| Formula | Symmetry | Case | Theory | Remark | Result | expt. |
|---|---|---|---|---|---|---|
| BaIr₂BP | #107 | Ga_B, on 1 of 5 sublattice sites | PET-OMAD-S (machine-learned potential) | - | substitutional energy -0.2 eV | - |
| FePd₈ | #139 | - | SevenNet-l3i5 (machine-learned potential) | - | incompressibility 156 GPa | - |
| angelellite (Fe₄As₂O₁₁) | #2 | neutral Va_Fe (site 2 of 2), 34-atom host supercell | BEEF-vdW | not the ground state | calculated HOMO-LUMO gap 0.075 eV | - |
| NbRhAs₂ | #62 | Co_Rh, on 1 of 8 sublattice sites | r2SCAN | - | unit cell dimension a 5.685 Å; b lattice parameter 3.553 Å; unit-cell parameter c 12.81 Å; average of the 5 shortest interatomic distances from the doping site 2.421 Å; relative change in volume per atom -0.802 % | - |
| Mg₂SeTe(110) | #123 | 14.3 Å slab | HSE06 | - | IP 5.6 eV | - |
| TiNb₂Zn₆(101̄0) | #191 | 6.3 Å slab | PET-OMat-S (machine-learned potential) | - | specific surface energy 1.5 J/m2 | - |
| MnFeAl₂ | #119 | - | HSE06 | - | magnetic moment per atom 1.4 μB/atom | MnFeAl2 (alloy, Pm-3m): saturation moment per atom = 0.44 μB (2 K, SQUID) |
| VNiSi(100) | #62 | 8.9 Å slab | PBEsol+SOC | - | workfunction 4.8 eV | - |
| Al₄P₂BiAs | #82 | - | r2SCAN | - | effective mass of electrons 0.26 m0 | - |
| LiZnCl₃ | - | atomically thin sheet | HSE06 | - | conduction band minimum below the vacuum level 2.6 eV | - |
| YPd₂Si | #194 | - | r2SCAN+rVV10 | - | mean atomic volume 18 Å^3/atom | - |
| Ga₅Al₂As₄Sb₃ | #8 | Te_As (site 4 of 4), on 1 of 12 sublattice sites | r2SCAN | doubtful | substitutional energy 0.8 eV | - |